Calculations on CrB-type YSi [Cmcm] (+0.8% uniaxial strain along [100]) with r2SCAN yield a cell length a of 4.321 Å, a b of 10.55 Å, a lattice constant c of 3.829 Å, a mass density of 4.452 g/cm³, a mean NN distance of 2.730 Å and a d_min(Si–first shell) of 2.494 Å. When YSi (Cmcm) is measured, a = 4.251, b = 10.526, c = 3.826 Å (on the paper's own axes). When unstrained YSi (Cmcm) is measured, the density is 4.53 g/cm³ (X-ray).